Formula, Symmetry, Case, Theory, Remark, Result, lab value
orthorhombic Ta6CN5, Amm2, -, DFT (PBEsol), without LO-TO splitting, ω_max(Γ) 776 cm^-1, -
tetragonal TaLaSi, P4/nmm, cell parameters taken from LaZrSi, rev-vdW-DF2, -, density of states N(E) averaged over approximately EF ± 0.2 eV 0.951 states/eV per atom, -
trigonal Zn2CaAs2, P-3m1, "(0001) biaxial strain, ε∥ = -3%, ε⊥ = 0", DFT (r2SCAN), -, calculated lowest direct bandgap 1.330 eV, -
orthorhombic yttrium indium oxide, Pnma, "(001) biaxial strain, ε = +3%", r2SCAN+D3(BJ)-ATM, -, volume 13 A^3/atom, unstrained YInO3 (P63cm): volume = 13.86 Å³/atom (diffraction)
rhombohedral ordered PbS0.25Se0.5Te0.25, R3m, external pressure of 4 GPa, mBEEF, -, calculated band gap 0.5 eV, -
hexagonal Al3CoY3Si2, P-62m, -, DFT (r2SCAN), -, bulk resistivity at room temperature 35 uOhm cm, -
tetragonal Mg3Ir2Rh, P4/mmm, -, DFT (r2SCAN), -, density of states N(E) averaged over approximately EF ± 0.2 eV 0.652 states/eV per atom, -
In2Ga2Te5S, Cm, -, MACE-MPA-0+D3(BJ) (machine-learned potential), -, volume 30 A^3/atom, -